Compound, Symmetry, System, Theory, Remark, Result, experiment
NbCr2RuC2, P4mm, -, PET-OMat-S (machine-learned potential), -, shear modulus (Hill average) 88.10 GPa; Young's modulus (Hill average) 236.2 GPa; elastic constant C11 344.7 GPa; elastic constant C12 300.3 GPa; elastic constant C13 131.4 GPa; elastic constant C33 414.7 GPa, -
In2AlGaSb4, R3m, 1 + 1 superlattice, DFT (PBE), -, volume 33.3 Å³ per atom, -
Al1 Ga3 P2 Sb2, #8, -, rSCAN, doubtful: it includes the strain energy of another functional's geometry, formation energy -0.34 eV per atom, -
Hf1 O1 S1 Zr1, #156, "(1,1) superlattice", HSE06 hybrid DFT, -, computed band gap 0.00 eV, -
Mg1 Se4 Sn2 Zn1, #6, "(1,1) superlattice", SevenNet-l3i5 (machine-learned potential), -, shear modulus (Hill average) 8.36 GPa; Young's modulus (Hill average) 22.27 GPa, -
Au1 Cs1 Te1, #51, -, DFT-LDA, doubtful: it includes the strain energy of another functional's geometry, formation energy -0.67 eV per atom, -
ZrTe₂ (zirconium ditelluride), -, "2D sheet, bilayer, 180° twist, Te on top of Te", DFT (PBE), -, work function 4.77 eV, -
Mg₃As₂ (magnesium arsenide), #224, -, MACE-MPA-0+D3(BJ) (machine-learned potential), -, volume 23.4 Å³ per atom, volume = 22.70 Å³/atom (diffraction)
Sb2 Se1 Te2, -, "2D sheet, bilayer, parallel stacking, Se over Te", DFT-LDA, doubtful, electron affinity 4.11 eV, -
Ge1 Pd1 Pt1 Si1 Ti2, #115, "(2,2) superlattice", PET-MAD-S 1.6+D3(BJ) (machine-learned potential), -, shear modulus (Hill average) 64.44 GPa; Young's modulus (Hill average) 170.3 GPa; elastic constant C11 256.4 GPa; elastic constant C12 92.39 GPa; elastic constant C13 128.1 GPa; elastic constant C33 219.4 GPa, -
Bi1 F1 Te1, #186, -, DFT (PBEsol), -, formation energy -1.10 eV per atom, -
Cd2 Mg1 Te4 Zn1, #17, "(2,2) superlattice", DFT (PBEsol), -, computed band gap 1.14 eV, -